Computed values

formula  space group  system  theory  remark  result  observed
γ-InSe  R3m  Au substituting for Se (site 2 of 2), 1 in 14  r²SCAN+D3(BJ)  -  calculated largest spacing between adjacent energy levels near the Fermi level 0.743 eV; calculated energy of the lowest unoccupied state relative to the highest occupied state 0.000 eV  undoped InSe (R3m): band gap 1.26 eV (300 K, Photoluminescence)
In2GaN3  No. 164  -  PBEsol+D3(BJ)  -  calculated bandgap 0.35 eV  -
ScAgTe2  No. 164  (10-10) facet, 10.8-Å-thick slab  HSE  -  electron affinity χ 4.35 eV  -
Ti6Pt7Al16  No. 225  point defect In_Al (13-fold site), 1/16 substitution  GGA-PBEsol  -  near-Fermi-level density of states (DOS, window half-width ≈ 0.4 eV) 0.348 states/eV per atom  -
Co7Al  Fm-3m  Ga substituting for Co (next to 12 Co), 1 in 28  HISS  doubtful  M_tot per cell 44.01 Bohr magnetons  -
BaSr3Zr4O12  Pm  neutral O vacancy (site 3 of 8), 40-atom cell, from the pure elements  GAM  doubtful: it includes the strain energy of another functional's geometry  defect formation energy 6.07 eV  -
VMoFe2  No. 123  -  BLYP+SOC  -  near-Fermi-level density of states (DOS, window half-width ≈ 0.2 eV) 0.587 states/eV per atom  -
MgHgZn2Se3S  No. 8  -  r²SCAN  -  reciprocal of the direction-averaged inverse hole effective mass 0.411 mₑ; G_H 21.19 GPa; VRH Young's modulus 56.67 GPa; mixing enthalpy with respect to Cm MgHgZn2Se4 and Cm MgHgZn2S4 -9.224 meV atom⁻¹; isotropic Poisson ratio (VRH) 0.338; v_L (polycrystal) 4.027 km s⁻¹  -
Fe5Si3  No. 229  point defect Mn_Fe (next to 8 Fe), 20% Mn doping  rev-vdW-DF2  -  near-Fermi-level density of states (DOS, window half-width ≈ 0.4 eV) 0.446 states/eV per atom; spin polarization P close to the Fermi level 64.15 %; M_tot per cell 2.995 Bohr magnetons; max. atomic spin moment m_s 2.484 Bohr magnetons  -
Sc5PtNi4  No. 123  (101) facet, 9.3-Å-thick slab  HISS  -  WF 3.70 eV  -
Ta2Se  No. 129  point defect Fe_Ta (14-fold site), 1/16 substitution  rVV10  -  near-Fermi-level density of states (DOS, window half-width ≈ 0.4 eV) 0.660 states/eV per atom; spin polarization P close to the Fermi level 1.66 %; M_tot per cell 2.439 Bohr magnetons; max. atomic spin moment m_s 2.094 Bohr magnetons  -
W4Ir5Zn  No. 123  point defect V_Ir^{0} (site 2 of 3), supercell size: 40 atoms, reference: pure elements  r²SCAN  -  defect formation energy 3.89 eV  -
Mg3CdZn3O7  Cm  neutral Zn vacancy (site 2 of 3), 28-atom cell, from the pure elements  GGA-PBEsol  -  defect formation energy 5.83 eV  -
Cs2LiDyBr6  No. 123  -  GGA-PBEsol  -  magnetic moment 0.50 μB per atom  -
Ti3Sn  No. 221  -  r²SCAN  -  unit-cell parameter a 4.157 Å; mass density 6.065 g cm⁻³; average nearest-neighbor distance 2.939 Å; average distance between Sn and its 12 nearest neighbours 2.939 Å  Ti3Sn (P63/mmc): density 6 g/cm³
PtPdAgAl  No. 99  -  HSE  -  near-Fermi-level density of states (DOS, window half-width ≈ 0.4 eV) 0.220 states/eV per atom  -